1. intermetallic YPd9Zn2 (space group P4/mmm, no. 123): r2SCAN meta-GGA volume 15 Å^3/atom
2. C2H12B2N2 (space group P2_1/c, no. 14): r2SCAN+rVV10 volume 7 Å^3/atom; vs observed: volume = 7.55 Å³/atom (100 K, diffraction)
3. barium copper bismuth antimonide (BaCu2BiSb) (space group P4/nmm, no. 129): r2SCAN+rVV10 volume 24 Å^3/atom
4. cesium rubidium bromide (CsRb5Br6) (space group C2/m, no. 12): r2SCAN+rVV10 volume 41 Å^3/atom
5. Ba3Mg4Si4 (space group Immm): r2SCAN meta-GGA volume 26 Å^3/atom
6. Ti6Ni5Cu (space group P-1): r2SCAN meta-GGA volume 14 Å^3/atom
7. La2OSeCl2 (space group Pmc2_1, no. 26): r2SCAN meta-GGA volume 24 Å^3/atom
8. lanthanum bismuth oxide (La3BiO) (space group Pm-3m, no. 221): r2SCAN+rVV10 volume 26 Å^3/atom
9. Zn3P2 (space group Ia-3): r2SCAN meta-GGA volume 18 Å^3/atom; vs observed: Zn3P2 (P42/nmc): volume = 18.59 Å³/atom (diffraction)
10. D022 Pt3V: r2SCAN meta-GGA volume 15 Å^3/atom; vs observed: volume = 14.58 Å³/atom (diffraction)
11. intermetallic Cu9Ag (space group Cmmm, no. 65): r2SCAN meta-GGA volume 12 Å^3/atom
12. cesium potassium cobalt bromide (Cs3KCo2Br8) (space group P-3m1, no. 164): r2SCAN+U+rVV10 volume 38 Å^3/atom
13. thallium gadolinium bromide (Tl3GdBr6) (space group C2, no. 5): r2SCAN+rVV10 volume 38 Å^3/atom
14. CsAl3Se8O21 (space group P-62c, no. 190): r2SCAN meta-GGA volume 15 Å^3/atom; vs observed: volume = 14.72 Å³/atom (293 K, diffraction)
15. lanthanum scandium rhodium oxide (La2ScRhO6) (space group P2_1/c, no. 14): r2SCAN meta-GGA volume 13 Å^3/atom
16. AgY6Si2S14 (space group P1, no. 1): r2SCAN meta-GGA volume 21 Å^3/atom